First-principles data

compound, symmetry, functional, result, experiment
cesium barium vanadium selenide (CsBaVSe4), P21/m, GGA-PBE, heat of formation -1.3 eV per atom, -
ordered Mg0.75Cd0.25S, Pmmm, HSE, theoretical Eg 2.4 eV, -
CuTe2Cl, P21, r2SCAN+rVV10, bulk modulus B 20 GPa, -
Rb8O2Br6, I4/mmm, HSE, theoretical Eg 3.0 eV, -
manganese ruthenium rhodium germanide (Mn2RuRh3Ge2), P4/nmm, r²SCAN, volumetric mass density 10.12 g/cc; atomization energy per atom 5.13 eV per atom; total density of states (TDOS) at EF 0.297 per eV per atom, -
lanthanum magnesium beryllium hydride (LaMgBeH7), Cm, r²SCAN, magnetic moment 0.0 μB/atom, -
Tl4Ge3Br12, I4/mmm, HSEsol, volumetric mass density 5.79 g/cc; formation energy with respect to competing phases 108 meV atom⁻¹, -
manganese platinum oxide (MnPtO4), Fdd2, r²SCAN, mean atomic volume 10 Å^3/atom, -
intermetallic Rb2AgBi, Cmcm, r²SCAN, heat of formation -0.4 eV per atom, -
thallium vanadium fluoride (Tl2VF6), C2/m, r2SCAN+U, heat of formation -2.6 eV per atom, -
orthorhombic magnesium tin nitride, -, GGA-PBE, mean atomic volume 14 Å^3/atom, -
lanthanum nickel boride (LaNi4B), P6/mmm, GGA-PBE, magnetic moment 0.0 μB/atom, -
Co2GaGe2, P-3m1, r²SCAN, heat of formation -0.1 eV per atom, -
lithium fluoroborate (LiBF4), R-3, r2SCAN+rVV10, heat of formation -3.2 eV per atom, LiBF4 (P3121): formation enthalpy -1876 kJ/mol (298 K)
thorium iridium chloride (Th2IrCl2), P-3m1, HSE06+D3, theoretical Eg 0.0 eV, -
CrAg3O4Cl, P4/nmm, HSE, theoretical Eg 2.3 eV, -
AlMnBa2AsO3, P4/nmm, r²SCAN, maximum on-site magnetic moment 3.76 μB; μ0M 0.00 T; E(lowest non-FM order) − E(FM) -560 meV per magnetic atom, -
NaVO2, R-3m, r2SCAN+U, volumetric mass density 4.21 g/cc; formation energy with respect to competing phases -68 meV atom⁻¹, -
YLiP2Se6, R3, r2SCAN+D4, mean atomic volume 25 Å^3/atom, -
cesium potassium oxide (CsKO), R-3m, rev-vdW-DF2, theoretical smallest direct bandgap minus fundamental bandgap of an isolated layer 0.34 eV; single-layer E_vac − E_VBM (E_vac − EF for a metal) 2.05 eV; vacuum level difference across the freestanding monolayer 0.00 eV; theoretical band gap increase from bulk to freestanding monolayer -0.53 eV; net magnetic moment per unit area of a freestanding monolayer 0 μB per nm², -
bismuth antimonide (Bi3Sb), Pnma, r2SCAN+D4, theoretical Eg 0.0 eV, -
cesium potassium palladium phosphide (Cs7KPdP), Pm, r²SCAN, heat of formation -0.2 eV per atom, -
cobalt(III) fluoride (CoF3), P21/c, r2SCAN+U, mean atomic volume 12 Å^3/atom, CoF3 (R-3c): volume 12.09 Å³/atom (diffraction)
silicon diarsenide (SiAs2), P-4, r2SCAN+rVV10, mean atomic volume 22 Å^3/atom, SiAs2 (Pa-3): volume 18.21 Å³/atom (diffraction)
manganese copper hydride (Mn2CuH4), Fd-3m, r²SCAN, volumetric mass density 5.67 g/cc; atomization energy per atom 2.74 eV per atom; total density of states (TDOS) at EF 0.34 per eV per atom, -
Ta2CN2, P-3m1, r2SCAN+rVV10, mean atomic volume 12 Å^3/atom, -
Fe4Co4Rh, P4/mbm, r²SCAN, volumetric mass density 8.75 g/cc; formation energy with respect to competing phases 19 meV atom⁻¹; atomization energy per atom 4.96 eV per atom; total density of states (TDOS) at EF 0.56 per eV per atom, -
Ga3InO3N2, P63mc, r²SCAN, rigidity modulus 91 GPa; Young modulus 237 GPa, -
GaGeBr5, P-1, r2SCAN+D4, static dielectric constant ε0 8, -
KLiBe2As2, P-3m1, HSE, theoretical direct band gap 2.25 eV, -
ScCrV2O6, Ibca, r2SCAN+U, volumetric mass density 4.60 g/cc; formation energy with respect to competing phases 13 meV atom⁻¹, -
rubidium sodium titanium oxide (RbNaTiO3), C2/c, r2SCAN+rVV10, rigidity modulus 22 GPa; Young modulus 61 GPa, -